According to DFT (PBEsol), RuPtNi2Si2Ge2 (P1) (2 + 2 superlattice) has a volumetric mass density of 9.282 g/cc, a mean distance to the closest neighbouring atom of 2.352 Å, an a of 5.336 Å, a b-axis length of 5.991 Å, a unit cell dimension c of 6.882 Å and an average bond length from Ge to its 6 closest atoms of 2.501 Å.

According to DFT (PBEsol), Li2Mg2BiAs (P4mm) ((1+1) SL) has a volumetric mass density of 4.786 g/cc, a mean distance to the closest neighbouring atom of 2.718 Å, an a of 4.108 Å, a unit cell dimension c of 7.120 Å, an average bond length from As to its 9 closest atoms of 2.780 Å and an average bond length from Bi to its 9 closest atoms of 2.937 Å.

According to DFT (PBEsol), Si6GeCSn4 (Pmn21) ((2+2) SL) has a volumetric mass density of 4.482 g/cc, a mean distance to the closest neighbouring atom of 2.337 Å, an a of 4.010 Å, a b-axis length of 7.938 Å, a unit cell dimension c of 16.95 Å and an average bond length from Ge to its 4 closest atoms of 2.487 Å.

According to DFT (PBEsol), Sc2ZrAs2SeS (Pmm2) ((2+2) SL) has a volumetric mass density of 4.925 g/cc, a mean distance to the closest neighbouring atom of 2.619 Å, an a of 5.267 Å, a b-axis length of 5.301 Å, a unit cell dimension c of 10.68 Å and an average bond length from S to its 4 closest atoms of 2.618 Å.

According to DFT (PBEsol), CuPt-ordered Ga2SbAs (R3m) has a volumetric mass density of 5.447 g/cc, a mean distance to the closest neighbouring atom of 2.503 Å, an a of 4.168 Å, a unit cell dimension c of 20.44 Å and an average bond length from Sb to its 4 closest atoms of 2.605 Å.

According to DFT (PBEsol), Pb4TeSSe2 (P4mm) (1 + 1 superlattice) has a volumetric mass density of 8.126 g/cc, a mean distance to the closest neighbouring atom of 2.943 Å, an a of 4.343 Å, a unit cell dimension c of 12.42 Å, an average bond length from S to its 6 closest atoms of 3.044 Å and an average bond length from Te to its 6 closest atoms of 3.131 Å.

Experiment gives Ca4As2O (I4/mmm) a = 4.537 Å. According to DFT (PBEsol), anti-K2NiF4-type Ca4As2O has a volumetric mass density of 3.488 g/cc, a mean distance to the closest neighbouring atom of 2.551 Å, an a of 4.508 Å, a unit cell dimension c of 15.28 Å and an average bond length from As to its 9 closest atoms of 3.129 Å.

According to DFT (PBE), VCrMo2N4 (P-3m1) ((2+2) SL) (remark: doubtful) has a volumetric mass density of 7.855 g/cc, a mean distance to the closest neighbouring atom of 2.087 Å, an a of 2.805 Å, a unit cell dimension c of 21.77 Å, an average bond length from Cr to its 6 closest atoms of 2.047 Å and an average bond length from V to its 6 closest atoms of 2.072 Å.

At the DFT (PBEsol) level, Mg2CdP2 (P-4m2) shows a volumetric mass density of 3.823 g/cc, a mean distance to the closest neighbouring atom of 2.598 Å, an a of 3.774 Å, a unit cell dimension c of 6.801 Å and an average bond length from P to its 7 closest atoms of 2.679 Å.

At the DFT (PBEsol) level, VGeO4 (Cmmm) ((1+1) SL) shows a volumetric mass density of 5.405 g/cc, a mean distance to the closest neighbouring atom of 1.898 Å, an a of 6.334 Å, a b-axis length of 6.374 Å, a unit cell dimension c of 2.855 Å and an average bond length from V to its 6 closest atoms of 1.918 Å.

According to DFT (PBEsol), Fe2Sb2PS (Pm) has a volumetric mass density of 7.220 g/cc, a mean distance to the closest neighbouring atom of 2.318 Å, an a of 5.189 Å, a b-axis length of 3.111 Å, a unit cell dimension c of 5.959 Å and a ∠(a, c) of the conventional cell of 90.58 degrees.

At the DFT (PBEsol) level, Ni3SeS (R3) (1 + 1 superlattice) shows a volumetric mass density of 6.995 g/cc, a mean distance to the closest neighbouring atom of 2.255 Å, an a of 5.793 Å, a unit cell dimension c of 7.036 Å, an average bond length from S to its 6 closest atoms of 2.240 Å and an average bond length from Se to its 6 closest atoms of 2.349 Å.

According to r2SCAN meta-GGA, InAl3As2P2 (Pmm2) ((2+2) SL) has a volumetric mass density of 3.697 g/cc, a mean distance to the closest neighbouring atom of 2.426 Å, an a of 4.013 Å, a b-axis length of 8.036 Å, a unit cell dimension c of 11.35 Å and an average bond length from As to its 4 closest atoms of 2.489 Å.

At the DFT (PBEsol) level, Pd2CoNiSi4 (P4mm) (1 + 1 superlattice) shows a volumetric mass density of 7.293 g/cc, a mean distance to the closest neighbouring atom of 2.363 Å, an a of 3.223 Å, a unit cell dimension c of 9.709 Å, an average bond length from Ni to its 10 closest atoms of 2.562 Å and an average bond length from Co to its 10 closest atoms of 2.561 Å.

In the lab, HCaOCl (P63mc) shows a = 3.864, c = 9.904 Å (X-ray powder diffraction). According to r2SCAN meta-GGA, HCaOCl (P63mc) has a volumetric mass density of 2.415 g/cc, a mean distance to the closest neighbouring atom of 1.737 Å, an a of 3.872 Å, a unit cell dimension c of 9.804 Å and an average bond length from Ca to its 3 closest atoms of 2.332 Å.

According to DFT (PBE), Hf2Zr2NbVN6 (P3m1) ((1+1) SL) (remark: not the ground state) has a volumetric mass density of 9.446 g/cc, a mean distance to the closest neighbouring atom of 2.216 Å, an a of 3.185 Å, a unit cell dimension c of 15.36 Å, an average bond length from V to its 6 closest atoms of 2.163 Å and an average bond length from Nb to its 6 closest atoms of 2.243 Å.